Computed values

compound	space group	system	experiment	functional	remark	V/N [A^3/atom]
Zn2SeS	P-4m2	-	-	DFT-HSE06	-	22
CsIO6Pt	P312	-	-	DFT-PBEsol	-	18
Ba3Hf2S7	I4/mmm	-	-	DFT-PBEsol	-	25
rhombohedral graphite (C)	R-3m	+1.2% uniaxial strain along [1-100]	unstrained C (R-3m): volume = 8.74 Å³/atom (diffraction)	rev-vdW-DF2	-	9
A15 Cr3Rh	Pm-3n	+1% biaxial strain in the (001) plane	-	SevenNet-l3i5 (machine-learned potential)	-	13
Co5Zr	F-43m	-3.6% uniaxial strain along [111]	-	DFT-r2SCAN	-	12
Fe5Ga2Si	I4/mmm	+1.5% biaxial strain in the (001) plane	-	SevenNet-0 (machine-learned potential)	-	12
O3PbSi	P2/c	-	volume = 14.93 Å³/atom (diffraction)	DFT-PBEsol	-	15
Cd2Zn2S3Te	R3m	-	-	SevenNet-l3i5 (machine-learned potential)	-	25
In6O12W	R-3	-1.5% biaxial strain in the (11-20) plane	unstrained In6O12W (R-3): volume = 12.19 Å³/atom (diffraction)	DFT-HSE06	-	12
In2OTi6	Fm-3m	-	-	SCAN	-	16
Cu2O2Sr	I4_1/amd	-	-	rigid-ion Morse (force field)	doubtful: it relaxed to a cell whose proportions differ from the given one's by over 8%	14